DFT results

1. GaBiSO6 (P312, #149): HLE17 theoretical minimum direct band gap 3.030 eV
2. wurtzite ZnTe (P63mc, #186): HSEsol theoretical minimum direct band gap 2.123 eV [expt.: ZnTe (P63mc): band gap = 2.3 eV (nanostructure, micro-photoluminescence of single nanowires at room temperature)]
3. YLaO3 (P-3m1, #164), at 5 GPa: revM06 theoretical minimum direct band gap 7.277 eV
4. HgSnCs2Br6 (R-3, #148), (0001) plane strained biaxially by +1.2%: evGW0@r²SCAN theoretical minimum direct band gap 2.234 eV
5. Pb3Ge2S2Se3 (R3m, #160): HSE06 theoretical minimum direct band gap 0.830 eV, harmonic average of the effective mass of holes over crystal directions 0.173 m_0
6. SiGe (P-3m1, #164): HSE06 theoretical minimum direct band gap 0.814 eV
7. SnTlScBr6 (P312, #149), uniaxial strain ε = -1.5% along [1-100]: SCAN0 theoretical minimum direct band gap 4.580 eV
8. Mo2YLaN6 (Amm2, #38): r2SCAN theoretical minimum direct band gap 1.358 eV